Crystal, Space group, Case, Theory, Remark, Work function [eV], experiment
W, Pm-3n, "(111) slab, 4.0 Å film", PBEsol, -, 4.62, "W (Im-3m): work function = 4.3 eV (single crystal, (111) face, thermionic emission)"
AuCuSn2, Imm2, "(010) slab, 16.0 Å film", LDA, -, 4.51, -
VSe2, P-3m1, "sheet, 1 layer", LDA, not the ground state, 5.31, "VSe2 (P-3m1): work function = 5 eV (film, 1 layer, 300 K, synchrotron photoemission)"
YInN2, P4/mmm, "(110) slab, 4.8 Å film", PBE, -, 3.54, -
C, R-3m, "freestanding sheet, 3 layers", HSE06, doubtful, 4.34, "C (graphene, P63/mmc): work function = 4.6 eV (monolayer)"
ordered Sc0.5In0.5N, R-3m, "(11-20) slab, 4.9 Å film", PBE, -, 3.97, -
MgCuSn, F-43m, "(110) slab, 6.5 Å film", rev-vdW-DF2, -, 4.28, -
Ba2InBi, Amm2, "(010) slab, 5.3 Å film", PW91, -, 2.44, -
ordered Ga0.75Al0.25N, C2/m, "(010) slab, 7.5 Å film", PBE, -, 4.69, "Ga0.75Al0.25N (alloy, P63mc): work function = 3.2 eV (film, (0001) face, Si-doped n-type, Al/Ga-polarity, 20 nm strained on GaN, cleaned surface, UPS)"
ZrP2, Pnma, "(010) surface, 3.5 Å film", PBEsol, -, 4.46, -
anti-CdI2-type Ti2O, P-3m1, "(10-10) slab, 10.2 Å film", PBEsol, -, 3.67, -
NbMoN2, P-6m2, "(11-20) slab, 7.3 Å film", PBEsol, -, 4.13, -